| formula | space group | system | experiment | theory | result |
|---|---|---|---|---|---|
| W6PdZn | P4/mmm | ε_[110] = -1.6%, uniaxial | - | PBE | lattice constant a 3.980 Å; lattice constant c 7.881 Å; density 16.96 g/cm³; mean distance to the nearest neighbour 2.792 Å; shortest distance from Zn to its first shell of neighbours 2.788 Å; longest distance from Zn to its first shell of neighbours 2.826 Å |
| CsCu2Br3 | Cmcm | -1.2% biaxial strain in the (001) plane | CsCu2Br3 (Cmcm): a = 9.871, b = 12.348, c = 5.813 Å (diffraction, on the paper's own axes) | PBE | lattice constant a 10.54 Å; lattice constant b 13.56 Å; lattice constant c 5.382 Å; density 4.317 g/cm³; mean distance to the nearest neighbour 2.674 Å; shortest distance from Cs to its first shell of neighbours 3.706 Å |
| HfTi4Se10 | P-3m1 | +2.4% biaxial strain in the (0001) plane | - | PBE+D3(BJ) | lattice constant a 3.619 Å; lattice constant c 29.07 Å; density 5.842 g/cm³; mean distance to the nearest neighbour 2.586 Å; shortest distance from Ti to its first shell of neighbours 2.569 Å; longest distance from Ti to its first shell of neighbours 2.572 Å |
| Si7C6Ge | R3m | - | - | rev-vdW-DF2 | lattice constant a 3.069 Å; lattice constant c 61.77 Å; density 3.375 g/cm³; mean distance to the nearest neighbour 1.930 Å; shortest distance from Ge to its first shell of neighbours 2.514 Å; longest distance from Ge to its first shell of neighbours 2.514 Å |
| Nb3VC3Si | P3m1 | -3% uniaxial strain along [1-100] | - | r2SCAN | lattice constant a 3.071 Å; lattice constant c 22.80 Å; density 6.894 g/cm³; mean distance to the nearest neighbour 2.196 Å; shortest distance from C to its first shell of neighbours 2.009 Å; longest distance from C to its first shell of neighbours 2.248 Å |
| VGe2Sb | R3m | - | - | PBEsol | lattice constant a 3.636 Å; lattice constant c 20.08 Å; density 6.889 g/cm³; mean distance to the nearest neighbour 2.574 Å; shortest distance from V to its first shell of neighbours 2.521 Å; longest distance from V to its first shell of neighbours 2.838 Å |
| BaLaCuBO5 | P4bm | - | a = 5.574, c = 7.505 Å (diffraction) | r2SCAN | lattice constant a 5.558 Å; lattice constant c 7.556 Å; density 6.125 g/cm³; mean distance to the nearest neighbour 1.859 Å; shortest distance from O to its first shell of neighbours 1.383 Å; longest distance from O to its first shell of neighbours 1.984 Å |
| TiW2Ta2 | Cm | - | - | PBE | lattice constant a 13.36 Å; lattice constant b 4.567 Å; lattice constant c 2.813 Å; density 15.18 g/cm³; mean distance to the nearest neighbour 2.763 Å; β of the conventional cell 97.69 ° |
| HfZr2Ti3N6 | C2/m | biaxially strained by -0.5% in the (001) plane | - | r2SCAN | lattice constant a 9.846 Å; lattice constant b 4.409 Å; lattice constant c 6.273 Å; density 7.559 g/cm³; mean distance to the nearest neighbour 2.190 Å; shortest distance from N to its first shell of neighbours 2.175 Å |
| Pb3Hf2TiO9 | P4/mmm | under 8 GPa | - | PBE | lattice constant a 4.049 Å; lattice constant c 12.05 Å; density 9.840 g/cm³; mean distance to the nearest neighbour 2.156 Å; shortest distance from O to its first shell of neighbours 1.900 Å; longest distance from O to its first shell of neighbours 2.074 Å |
| Cd4P6ICl | C2 | - | - | r2SCAN | lattice constant a 8.191 Å; lattice constant b 9.226 Å; lattice constant c 7.567 Å; density 4.705 g/cm³; mean distance to the nearest neighbour 2.432 Å; β of the conventional cell 99.98 ° |
| Al2PSb | P4/mmm | - | - | r2SCAN | lattice constant a 3.848 Å; lattice constant c 5.415 Å; density 4.280 g/cm³; mean distance to the nearest neighbour 2.707 Å |
| TiZrS4 | P3m1 | ε_[11-20] = +0.75%, uniaxial | - | PBE+D3(BJ) | lattice constant a 3.517 Å; lattice constant c 11.41 Å; density 3.614 g/cm³; mean distance to the nearest neighbour 2.485 Å; shortest distance from Ti to its first shell of neighbours 2.434 Å; longest distance from Ti to its first shell of neighbours 2.450 Å |
| SrAg4PbO4 | C2 | - | - | PBE | lattice constant a 8.927 Å; lattice constant b 8.990 Å; lattice constant c 6.412 Å; density 6.870 g/cm³; mean distance to the nearest neighbour 2.139 Å; β of the conventional cell 132.1 ° |
| BiSbTe3 | R3m | - | - | PBE+D3(BJ) | lattice constant a 4.322 Å; lattice constant c 29.98 Å; density 7.331 g/cm³; mean distance to the nearest neighbour 3.058 Å |
| Y4OsCo6Sn6 | Im-3m | - | - | PBE | lattice constant a 8.583 Å |
| GaAlNP | P3m1 | - | - | PBEsol | lattice constant a 3.501 Å; lattice constant c 5.816 Å; density 3.812 g/cm³; mean distance to the nearest neighbour 2.035 Å; shortest distance from Ga to its first shell of neighbours 2.099 Å; longest distance from Ga to its first shell of neighbours 2.338 Å |
| Li3CrGe2 | C2/c | - | - | PBE | lattice constant a 8.237 Å; lattice constant b 5.626 Å; lattice constant c 8.850 Å; β of the conventional cell 117.5 ° |
| CdHgSSe | R3m | - | - | PBEsol | lattice constant a 4.237 Å; lattice constant c 20.72 Å; density 6.557 g/cm³; mean distance to the nearest neighbour 2.561 Å; shortest distance from S to its first shell of neighbours 2.527 Å; longest distance from S to its first shell of neighbours 2.571 Å |
| Hf3VS8 | P2/m | - | - | PBE+D3(BJ) | lattice constant a 6.110 Å; lattice constant b 3.521 Å; lattice constant c 11.37 Å; density 5.723 g/cm³; mean distance to the nearest neighbour 2.481 Å; β of the conventional cell 90.08 ° |
| WMoS3Se | P3m1 | biaxially strained by -3% in the (0001) plane | - | PBE+D3(BJ) | lattice constant a 3.085 Å; lattice constant c 12.40 Å; density 7.386 g/cm³; mean distance to the nearest neighbour 2.407 Å; shortest distance from W to its first shell of neighbours 2.394 Å; longest distance from W to its first shell of neighbours 2.395 Å |
| ZrHfO4 | P-4m2 | biaxially strained by -1% in the (001) plane | - | PBE | lattice constant a 3.576 Å; lattice constant c 5.285 Å; density 8.202 g/cm³; mean distance to the nearest neighbour 2.066 Å; shortest distance from Zr to its first shell of neighbours 2.069 Å; longest distance from Zr to its first shell of neighbours 2.069 Å |
| InAl2Sb3 | P1 | +4.5% uniaxial strain along [001] | - | r2SCAN | lattice constant a 4.404 Å; lattice constant b 8.060 Å; lattice constant c 11.80 Å; density 4.623 g/cm³; mean distance to the nearest neighbour 2.712 Å; shortest distance from Sb to its first shell of neighbours 2.649 Å |
| wurtzite aluminum phosphide | P63mc | - | AlP (cubic, F-43m): density 2.4 g/cm³ (300 K) | PBE | lattice constant a 3.888 Å; lattice constant c 6.382 Å; density 2.304 g/cm³; mean distance to the nearest neighbour 2.382 Å; shortest distance from P to its first shell of neighbours 2.382 Å; longest distance from P to its first shell of neighbours 2.392 Å |